First-principles data

r2SCAN+rVV10 gives stibioclaudetite (SbAsO3) in P21/c a mean atomic volume of 16 Å^3/atom. As measured, it has a volume of 16.22 Å³/atom (diffraction).
DFT (r2SCAN) gives PtSi₃P₄ in I-42m, No. 121 a K_0 of 115 GPa.
hybrid DFT (HSE06) predicts that BeZnSi₂P₄ in I-4, No. 82 has a calculated energy band gap of 2.0 eV.
r2SCAN+rVV10, for the best-conducting or the mean polarisation gives LiMgPdAgSb2 in Pmm2 a lowest plasmon energy for the most conductive or the average polarisation of 2.23 eV.
DFT (r2SCAN) predicts that CaSi₃F in P-3m1, No. 164 has an E_form of -1.4 eV per atom.
phonons alone in r2SCAN, at 300 K gives TiBeSi in P6₃/mmc, No. 194 (spin-orbit: if heavy) a phonon contribution to the electrical resistivity at room temperature of 13.15 micro-ohm cm and a conduction-electron mean free path at room temperature calculated with r2SCAN plus any correction for spin-orbit interaction of 16.5 nm.
r2SCAN with the coupling to phonons gives Co₃BeSi₄ in R3m, No. 160 a γ (r2SCAN) of 15.15 mJ/(mol K²).
r2SCAN+rVV10 gives the (0001) facet of LiIrSe₂ in P-3m1, No. 164 an ionisation energy of 3.0 eV.
ensemble Monte Carlo (on r2SCAN's valleys corrected by HSE06) gives AgZn₂InS₄ in I-42m, No. 121 a mean electron velocity over the first 50 nm of travel (E = 100 kV/cm) of 2.44 10⁷ cm/s and an electron drift velocity v_d at E = 100 kV/cm of 1.41 10⁷ cm/s.
Eliashberg theory (on r2SCAN's linear response, with PBEsol's spin-orbit correction) gives TaNb2Sn in P42/mmc (spin-orbit: if heavy) a superconducting critical temperature T_c from the isotropic Eliashberg equations of 14.1 K, an anisotropic Eliashberg Tc with the r2SCAN functional (incl. SOC correction, if any) of 14.7 K, an electron-phonon mass enhancement parameter λ of 1.35, an ω_log (r2SCAN, with any SOC correction) of 12.5 meV, a γ (r2SCAN, with SOC correction if any) of 24.90 mJ/(mol K²) and a clean-limit London penetration depth (r2SCAN, with any spin-orbit correction) of 92 nm. Experimentally, TaNb2Sn (Pm-3n) has a superconducting temperature of 16.4 K.
r2SCAN+rVV10 gives NdOF in F-43m, No. 216 a mass per unit volume of 6.76 g/cm³ and a signed distance to the hull of all other phases (positive above) of 43 meV per atom. When NdOF (phase not stated) is measured, the density is 6.69 g/cm³.
DFT (r2SCAN) gives Sc₂Ti₄O₁₁ in Cc, No. 9 a magnetic moment of 0.0 μ_B/atom.
hybrid DFT (HSE06) gives TaRe₅Te₈ in P1, No. 1 a calculated energy band gap of 1.0 eV.
r2SCAN, intrinsic part, bands filled at 300 K predicts that TiWN₂ in P4/mmm, No. 123 has an unconventional spin Hall conductivity (r²SCAN, spin polarisation along the spin flow) of 193 ħ/e S/cm and a spin-Hall conductivity (SHC) at the r²SCAN level of -222 ħ/e S/cm.
r2SCAN+U predicts that Ag₂Ni₂Mn₃FePd₂(PO₄)₆ in C2, No. 5 has a K_0 of 128 GPa.
DFT (r2SCAN) gives the (1 1 2) facet of Lu₆RhN₄ in I4/mmm, No. 139 a workfunction of 2.7 eV.